Simulation summary

monoclinic Sb$_2$OF$_8$ in P2/c, No. 13 was studied in hybrid DFT (HSE06), where its computed band gap equals 4.65 eV.
cubic Pr$_{12}$Ni$_6$Sb in Im-3, No. 204 was studied in r²SCAN+rVV10 (remark: 4f levels left out), where its computed band gap equals 0.00 eV.
tetragonal KAgO in I4/mmm, No. 139 was studied in r²SCAN+U, where its computed band gap equals 1.90 eV.
rock-salt KCl was studied in evGW0, where its computed band gap equals 8.90 eV. Measurements on it find a band gap of 8.4 eV (rocksalt).
Within DFT (r2SCAN), rock-salt CaTe in Fm-3m is found to have a computed band gap of 1.96 eV. In experiments on CaTe (Fm-3m), the optical gap is 4.1 eV.
chalcopyrite CdSnAs$_2$ was studied in hybrid DFT (HSE06), where its computed band gap equals 0.27 eV. As measured, it has a band gap of 0.26 eV (chalcopyrite, 298 K).
orthorhombic CrIn$_{31}$P$_{32}$ in Cmm2, No. 35 was studied in hybrid DFT (HSE06), where its computed band gap equals 0.75 eV.
Within hybrid DFT (HSE06), cubic Cs$_2$Ba$_2$(CO$_3$)$_3$ in I2$_1$3, No. 199 is found to have a computed band gap of 6.42 eV.
Within DFT (r2SCAN), Sr8Pd23NbO32 in Imm2 is found to have a computed band gap of 0.00 eV.
Within DFT (r2SCAN), trigonal Ru$_2$IrO$_6$ in P321, No. 150 is found to have a computed band gap of 0.00 eV.
Sc18WMo2O36 in P-3 was studied in r²SCANh, where its computed band gap equals 3.67 eV.
Within DFT (r2SCAN), russellite Bi$_2$WO$_6$ is found to have a computed band gap of 2.57 eV.
triclinic BiIn$_{15}$Te$_8$Se$_{16}$ in P1, No. 1 (without spin polarization) was studied in HSEsol, where its computed band gap equals 1.99 eV.
K3Ag3As2 in R-3m was studied in DD-RSH-CAM with spin-orbit coupling, where its computed band gap equals 1.97 eV.
orthorhombic ZrFe$_6$Ga$_6$ in Immm, No. 71 was studied in DFT (r2SCAN), where its computed band gap equals 0.00 eV.
orthorhombic Nb$_3$SnC in Cmcm, No. 63 was studied in DFT (r2SCAN), where its computed band gap equals 0.00 eV.